Compound & Space group & Case & lab value & Functional & Remark & Result \\
\hline
GeSi10C & P3m1 & -0.75% biaxial strain in the (11-20) plane & - & MACE-MPA-0 (machine-learned potential) & - & average volume per atom 19 Å³ per atom \\
Ac₄N₂TeSeI₂ & Cm & - & - & PET-MAD-S 1.6 (machine-learned potential) & - & E$_f$ -1.8 eV/atom \\
NiSnF$_6$ & No. 148 & ε = -3% along [0001], all other strain components zero & - & DD-r²SCANH & - & calculated energy gap 8.5 eV \\
Zn$_2$ZrTiN$_4$ & No. 10 & - & - & r²SCAN & doubtful & directionally averaged hole effective mass (harmonic mean) 0.587 m₀ \\
Ti$_2$CAs & No. 160 & - & - & r²SCAN & - & density of states within about 0.2 eV of the Fermi energy 0.632 states/eV per atom; average v$_F$ 3.733 10⁵ m/s; Drude plasma energy ħω_p averaged over directions 4.555 eV; intraband plasma energy for polarisation parallel to the basal plane 4.319 eV; bare c-axis plasma frequency ω$_p$,c 4.992 eV; (ρλ)_avg over directions 10.02 10⁻¹⁶ Ω m² \\
WV2Cr & P4mm & - & - & HSE06 & - & density of states within about 0.4 eV of the Fermi energy 0.708 states/eV per atom \\
InSH & No. 187 & with the lattice vectors of ScSH & - & PBEsol & - & density of states within about 0.2 eV of the Fermi energy 0.295 states/eV per atom; average v$_F$ 5.519 10⁵ m/s \\
titanite-type CaSi2O5 & C2/c & - & volume 10.00 Å³/atom (diffraction) & r²SCAN & - & average volume per atom 10 Å³ per atom \\
LaCa$_4$Mg & No. 123 & - & - & GAM & - & average volume per atom 38 Å³ per atom \\
CoPdNi$_4$ & No. 65 & (001) biaxial strain, ε = +2.25% & - & PBEsol & without LO-TO splitting & highest optical phonon frequency at Γ 272 1/cm \\
Ta3W5 & Cmmm & - & - & SCAN & - & average volume per atom 16 Å³ per atom \\
Ba$_2$Ga$_4$Te$_3$Se$_5$ & No. 6 & - & - & PBEsol & - & E$_f$ -1.0 eV/atom \\